Simulation summary

Hf3AlB8 in P6/mmm / DFT (r2SCAN) / r2SCAN resistivity of a square wire of width 8 nm at 300 K 29.6 uOhm cm
triclinic Cu$_2$MgP$_2$O$_8$ in P$\bar{1}$, temperature: 300 / Boltzmann equation in the hybrid HSE06 (remark: without scattering by spins) / κ$_l$,avg (HSE06, T = 300 K) 2.74 W/(m K) / LTC in the most thermally resistive direction at 300 K from the phonon Boltzmann equation at the HSE06 level 1.73 W/(m K) / lattice thermal conductivity anisotropy ratio κ$_{max}$/κ$_{min}$ at 300 K (BTE, HSE06) 2.32
orthorhombic FeTmH$_4$ in Cmcm / DFT (r2SCAN) / heat of formation -0.5 eV atom⁻¹
tetragonal thallium gallium ditelluride (TlGaTe$_2$) in I4/mcm / an optimally tuned hybrid (PBE-based) / tuned short-range Hartree–Fock exchange fraction 25.6 % / quadratic spread of the Wannier function used to tune the functional 5.73 Å²
Y2Co17 in R-3m, (10-11) surface / DFT (r2SCAN) / surface energy σ 2.0 J/m^2
orthorhombic Cu$_3$PtLa$_2$ in Fmmm / DFT (r2SCAN) / elastic shear modulus 14 GPa / Young's modulus 40 GPa
orthorhombic ZrLa$_2$O$_5$ in Pnma / hybrid DFT (HSE06) / static dielectric constant κ 25
As3Se2 in R-3m / vdW-DF-cx / density ρ 6.10 g/cm3 / energy relative to competing phases 123 meV atom⁻¹ / N(E$_F$) 0.63 per eV per atom
pavonite (Bi$_3$AgS$_5$) / hybrid DFT (HSE06) / calculated band gap 1.1 eV; vs experimental value: band gap = 0.6 eV (polycrystal, 295 K, diffuse reflectance absorption edge)
orthorhombic GaZn$_7$Ca$_2$ in Amm2, (011) facet / DFT (r2SCAN) / surface energy σ 0.9 J/m^2
MgAg2Au3 in Cmmm, (100) surface / DFT (r2SCAN) / surface energy σ 1.0 J/m^2
SrGa2As2 in P2/m / phonons at Γ and the response to a field (r²SCAN) / ε$_{static}$ as supplied to AMSET 17.4 / effective polar-optical-phonon (POP) energy 24 meV